Computed values

- rutile VO2 (P42/mnm), Se substituting for O, 12.5% Se: HISS net spin magnetization integrated over the cell 4 Bohr magnetons, highest spin moment of any atom 1.192 Bohr magnetons
- Pd3Tl2SeS (R3m): rMS-RPBEl DOS within ~0.4 eV of E_F 0.526 states/eV per atom
- SrPdAuSn2 (100) surface (P4/nmm), film thickness 9.3 Å: DFT-LDA workfunction 3.9 eV
- TiMoSi (Pnma), (001) surface, 16.1 Å film: GGA-PBEsol surface energy σ 2.6 J/m^2
- WSe2, Sc on the W site (Sc(W)) in a sheet, 14.3% Sc substitution: r²SCAN vertical distance between the top and bottom atoms 3.410 Å, ⟨d⟩ from the doped site to its 6 NNs 2.660 Å, areal strain based on area per atom 4.339 %
- Bi2Te3-type In2Te3 (R-3m), Sb on the Te site (Sb(Te)) (6-fold site), substituted fraction x = 1/21: DFT-LDA DOS within ~0.4 eV of E_F 0.428 states/eV per atom
- PbMn2Cl6 (P-31m): GGA-PBEsol ΔE_f -1.1 eV per atom
- YScCTe (11-20) surface (P6_3mc), film thickness 7.3 Å: HSE computed electronic band gap 2.2 eV
- GaAlNAs (100) surface (Pmn2_1), film thickness 5.2 Å: HSE ionization potential 5.5 eV
- orthorhombic CaTiO3: SCAN0 computed largest gap near E_F 4.997 eV, computed energy separation between the highest filled and lowest empty states 4.997 eV; vs experiment: band gap = 3.4 eV (ceramic, approximate)
- Pt2ZnGa2 (100) surface (P4/mbm), film thickness 6.9 Å: GGA-PBEsol surface energy σ 1.6 J/m^2
- InBN2 (I-42d): SevenNet-0+D3(BJ) (machine-learned potential) bulk modulus K 212 GPa
- MnFe2Pt2Ni5 (C2/m), Mo on the Fe site (Mo(Fe)), substituted fraction x = 1/6: r²SCAN DOS within ~0.4 eV of E_F 0.711 states/eV per atom, spin polarization near the Fermi level -38.43 %, net spin magnetization integrated over the cell 37.32 Bohr magnetons, highest spin moment of any atom 3.669 Bohr magnetons
- Y2AgSe (110) surface (Cmcm), film thickness 3.9 Å: HSEsol (remark: doubtful: it includes the strain energy of another functional's geometry) surface energy σ 1.2 J/m^2
- ilmenite ZnSnO3 (10-11) surface, film thickness 4.4 Å: rigid-ion Morse (force field) surface energy σ 2.4 J/m^2
- MnNi2S6 (C2/m): MS1 (remark: doubtful: it includes the strain energy of another functional's geometry) ΔE_f -0.4 eV per atom
- Ir3Si, film, in (101) orientation,, about 11 Å thick, with platinum in place of the outermost iridium: r²SCAN (remark: doubtful: the average over energy may be far from the value at the Fermi level itself, and can even change the other way) DOS within ~0.2 eV of E_F 0.756 states/eV per atom
- YIrGe (Pnma), (110) surface, 5.4 Å film: r2SCAN+SOC DOS within ~0.2 eV of E_F 0.502 states/eV per atom
- Ag2Al2Se3Te (C2): r²SCAN ΔE_f -0.7 eV per atom
- FeCoSi (Pnma), Al on the Si site (Al(Si)), substituted fraction x = 1/8: HISS (remark: doubtful: the cell isn't fully relaxed) DOS within ~0.4 eV of E_F 0.154 states/eV per atom, spin polarization near the Fermi level 21.96 %, net spin magnetization integrated over the cell 33.87 Bohr magnetons, highest spin moment of any atom 3.243 Bohr magnetons
- WMoS4 (Cmm2), two-dimensional crystal, 2 monolayers: DFT-LDA computed electronic band gap 1.3 eV; vs experiment: WMoS4 (alloy, P63/mmc): band gap = 2.2 eV (1 layer, 300 K, scanning tunnelling spectroscopy)
- rhombohedral LaAlO3 (R-3c), Ti substituting for La, 1 in 8: r2SCAN+D3(BJ) (remark: doubtful: the run may have ended in a false, metastable or unconverged electronic or spin state) substitution energy E_sub 4.8 eV
- ZrAu3 (100) surface (Pmmn), film thickness 7.2 Å: GGA-PBEsol DOS within ~0.2 eV of E_F 0.876 states/eV per atom
- MgAg2GeSe4 (I-4), Na on the Ag site (Na(Ag)) (site 2 of 2), substituted fraction x = 1/8: r²SCAN cell length a 6.106 Å, c lattice constant 11.20 Å, ⟨d⟩ from the doped site to its 4 NNs 2.798 Å, change in cell volume per atom 0.981 %
- FrK2As (Fm-3m): r2SCAN+D4 mean atomic volume 36 A^3/atom
- Nb3Te4 (P6_3/m), Br on the Te site (Br(Te)) (6-fold site), substituted fraction x = 1/16: r²SCAN substitution energy E_sub 0.0 eV
- Ta4N5 (I4/m): GGA-PBEsol mean atomic volume 11 A^3/atom
- ScAl2B3N6 (Cm), neutral missing B atom (V(B)) (site 2 of 3), 36 atoms per supercell: HSE12 computed energy separation between the highest filled and lowest empty states 2.679 eV, net spin magnetization integrated over the cell 1 Bohr magnetons, highest spin moment of any atom 0.439 Bohr magnetons
- Zr2PbO2 (I4/mmm), neutral interstitial B atom (B(i)), 25 atoms per supercell: r2SCAN+rVV10 DOS within ~0.4 eV of E_F 0.288 states/eV per atom
- Pd2Se3 (R-3c): TM DOS within ~0.4 eV of E_F 0.530 states/eV per atom
- Ga6P4AsSb (Pm), Si on the As site (Si(As)), substituted fraction x = 1/4: HSE computed largest gap near E_F 0.954 eV, computed energy separation between the highest filled and lowest empty states 0.000 eV
- Pd3Tl2Se2 (R-3m), P on the Se site (P(Se)), substituted fraction x = 1/8: GGA-PBEsol substitution energy E_sub 0.4 eV